{"compound": "rhombohedral Cd₅SeS₄", "space_group": "#160", "method": "HSE06+D3", "computed band gap [eV]": 1.77}
{"compound": "triclinic Tl₂Ti₄O₉ (thallium titanium oxide)", "space_group": "#2", "method": "r2SCAN+rVV10", "computed band gap [eV]": 2.92}
{"compound": "triclinic N₃H₁₂CsSn₄Cl₁₂", "space_group": "#1", "method": "HSE06", "computed band gap [eV]": 3.25}
{"compound": "spinel CdIn2Se4", "space_group": "Fd-3m", "method": "HSE06", "computed band gap [eV]": 1.14, "measured": "CdIn2Se4 (P-42m): band gap = 1.55 eV (photocurrent spectral response in a photoelectrochemical cell)"}
{"compound": "triclinic Nb₄SnMn₃Y₄Ca₄O₂₄", "space_group": "#1", "method": "r²SCAN", "computed band gap [eV]": 1.72}
{"compound": "Th2Mg2C3", "space_group": "I213", "method": "HSE06", "computed band gap [eV]": 0.57}
{"compound": "Be3Al2Si3As8", "space_group": "P-4", "method": "HSE06", "computed band gap [eV]": 1.49}
{"compound": "monoclinic Ce₂ZrO₆ (cerium zirconium oxide)", "space_group": "#15", "method": "r²SCAN", "computed band gap [eV]": 2.26}
{"compound": "Li2Ba(O2)2", "space_group": "C2/c", "method": "HSE06", "computed band gap [eV]": 4.77}
{"compound": "cubic Ca₁₆PtS₁₅ (calcium platinum sulfide)", "space_group": "#229", "method": "HSE06", "computed band gap [eV]": 3.76}
{"compound": "orthorhombic MgGaBr₃ (magnesium gallium bromide)", "space_group": "#62", "method": "HSE06", "computed band gap [eV]": 3.51}
{"compound": "Sr3Ti4O11", "space_group": "Cmmm", "method": "r²SCAN", "computed band gap [eV]": 1.98}
{"compound": "tetragonal HfTe₄ (hafnium telluride)", "space_group": "#125", "method": "HSE06", "computed band gap [eV]": 0.10}
{"compound": "cubic Cu₃WO₆ (copper tungsten oxide)", "space_group": "#205", "method": "HSE06", "computed band gap [eV]": 3.42}
{"compound": "triclinic RhAg₁₆B₁₅O₃₂", "space_group": "#1", "method": "r2SCANh", "computed band gap [eV]": 1.51}
{"compound": "tetragonal MgZnTe₂ (magnesium zinc telluride)", "space_group": "#122", "method": "r2SCAN+rVV10", "computed band gap [eV]": 2.44}
{"compound": "cubic Ga₁₅Ir₁₆Os₁₆Ti₁₆Ge", "space_group": "#217", "method": "r²SCAN", "computed band gap [eV]": 0.00}
{"compound": "trigonal ThHf₂O₆ (thorium hafnium oxide)", "space_group": "#162", "method": "PBE0", "computed band gap [eV]": 6.95}
{"compound": "monoclinic GaBeSiN₃", "space_group": "#4", "method": "an optimally tuned hybrid with spin-orbit coupling", "computed band gap [eV]": 6.40}
{"compound": "AlTa2N3", "space_group": "P63/mmc", "method": "HSE06", "computed band gap [eV]": 0.00}
{"compound": "cubic BiSb₃O₆", "space_group": "#212", "method": "HSE06", "computed band gap [eV]": 3.76}
{"compound": "triclinic BeZn₁₁Cd₁₁CaO₂₄", "space_group": "#1", "method": "B3LYP", "computed band gap [eV]": 2.16}
{"compound": "hexagonal Ta₂Ba₅O₉I₂", "space_group": "#194", "method": "HSE06", "computed band gap [eV]": 5.29}
{"compound": "tetragonal germanium(IV) oxide", "space_group": "#87", "method": "HSE06", "computed band gap [eV]": 4.22, "measured": "GeO2 (rutile, P42/mnm): band gap = 4.68 eV (10 K, optical absorption)"}
{"compound": "monoclinic Sr₁₁TlTe₁₂O₄₈", "space_group": "#3", "method": "HSE06", "computed band gap [eV]": 1.25}
{"compound": "Td-tungsten(IV) telluride", "method": "HSE06", "computed band gap [eV]": 0.00, "measured": "WTe2 (1T' monolayer, Pmn21): band gap = 0.06 eV (monolayer, film, ARPES)"}
{"compound": "hexagonal WSi₂N₄", "space_group": "#194", "method": "r2SCAN+rVV10", "computed band gap [eV]": 2.15}
{"compound": "cubic SrPd₃O₄ (strontium palladium oxide)", "space_group": "#223", "method": "HSE06", "computed band gap [eV]": 0.31, "measured": "band gap = 0.22 eV (cubic NaPt3O4-type, ceramic, transport measurements)"}
{"compound": "rhombohedral TiIn₄Se₄S₄", "space_group": "#160", "method": "HSE06", "computed band gap [eV]": 1.27}
{"compound": "triclinic Zr₁₀Hf₅YO₂₉F", "space_group": "#1", "method": "DD-r2SCANH with spin-orbit coupling", "computed band gap [eV]": 2.21}
{"compound": "tetragonal Sr₂RuMoO₈ (strontium ruthenium molybdenum oxide)", "space_group": "#82", "method": "HSE06", "computed band gap [eV]": 2.48}
{"compound": "monoclinic Zr₆Hf₆Mg₂CaLi₁₈N₂₄", "space_group": "#12", "method": "r²SCAN", "computed band gap [eV]": 1.89}